Simulation summary

triclinic KB₃S₅ (P1), +2.4% [010] uniaxial strain; r2SCAN+D3(BJ); volume per atom: 20 Å³/atom
hexagonal SiSn (P6₃mc), (0001) biaxial strain, ε = -1.5%; DFT-HSE06; volume per atom: 26 Å³/atom
tetragonal Al₅P₃As₂ (I4̄m2); DFT-PBEsol; volume per atom: 21 Å³/atom
monoclinic calcium lanthanum tantalum oxide Ca₂LaTaO₆ (C2/m); DFT-r2SCAN; volume per atom: 14 Å³/atom
rhombohedral manganese hafnium bromide MnHfBr₆ (R3̄); DFT-HSE06; volume per atom: 30 Å³/atom
Al4N3As (Pmm2); DFT-PBEsol; volume per atom: 13 Å³/atom
cubic intermetallic ZrRhNiGa (F4̄3m); DFT-HSE06; volume per atom: 15 Å³/atom
InN (F-43m); DFT-r2SCAN; volume per atom: 16 Å³/atom [expt.: InN (P63mc): volume 15.39 Å³/atom (diffraction)]
eta-Ti₃N₂, P = 10 GPa; MACE-MPA-0 (machine-learned potential); volume per atom: 11 Å³/atom
orthorhombic intermetallic TiMo₂ (Cmmm); BEEF-vdW; volume per atom: 16 Å³/atom
RhPdAg4 (Pmmm); SevenNet-0 (machine-learned potential); volume per atom: 17 Å³/atom
tetragonal GaAsS₄ (I4̄); DFT (LDA) (remark: doubtful: it relaxed to a cell whose proportions differ from the given one's by over 8%); volume per atom: 22 Å³/atom
triclinic AlPS₂Se₂ (P1); DFT-PBEsol; volume per atom: 24 Å³/atom
triclinic rubidium tribromide (P1̄); B1WC; volume per atom: 43 Å³/atom
monoclinic In₃Te₂S₂ (C2/m); PET-OMat-S (machine-learned potential); volume per atom: 28 Å³/atom
Mg4Al (Immm); SevenNet-l3i5 (machine-learned potential); volume per atom: 21 Å³/atom
orthorhombic barium zinc oxide BaZn₂O₃ (Immm); MACE-MPA-0 (machine-learned potential); volume per atom: 14 Å³/atom
tetragonal intermetallic Sc₂Ag₃ (I4/mmm), P = 5 GPa; PET-OMat-S (machine-learned potential); volume per atom: 19 Å³/atom
Na2La4Ta2S11O (P1); DFT-PBEsol; volume per atom: 22 Å³/atom
trigonal B₄P₂AsSb (P3m1); PET-OMat-S (machine-learned potential); volume per atom: 14 Å³/atom
tetragonal intermetallic ZnNi₂In (P4/mmm); DFT (LDA); volume per atom: 13 Å³/atom
Fe3Ge (Pm-3m), -1.6% biaxial strain in the (001) plane; DFT-r2SCAN; volume per atom: 12 Å³/atom [expt.: unstrained Fe3Ge (P63/mmc): volume 12.21 Å³/atom (diffraction)]
tetragonal Ba₄PBiO (I4mm); DFT-r2SCAN; volume per atom: 35 Å³/atom
rhombohedral intermetallic SrCa₃Pb₆Ga₂ (R3m); DFT-r2SCAN; volume per atom: 30 Å³/atom
tetragonal potassium gold hydride KAuH₃ (I4/mmm); DFT-PBEsol; volume per atom: 13 Å³/atom
rhombohedral magnesium titanium nitride MgTiN₂ (R3̄m), (0001) biaxial strain, ε = +1%; DFT-PBEsol; volume per atom: 10 Å³/atom
CaMgRh2N2 (P4/mmm); r2SCAN+D3(BJ)-ATM; volume per atom: 14 Å³/atom
orthorhombic intermetallic CaLaRhNi (Amm2); sX-LDA; volume per atom: 22 Å³/atom
tetragonal tin zinc telluride Sn₂Zn₃Te₅ (I4̄m2); DFT-PBEsol; volume per atom: 34 Å³/atom
trigonal europium magnesium copper phosphide Eu₃Mg₂Cu₂P₄ (P3̄m1); HSE12s; volume per atom: 22 Å³/atom
Ti2W (I4/mmm); r2SCAN+SOC; volume per atom: 17 Å³/atom
monoclinic lithium lanthanum bismuth sulfide Li₂LaBiS₄ (P2/m); DFT-r2SCAN; volume per atom: 22 Å³/atom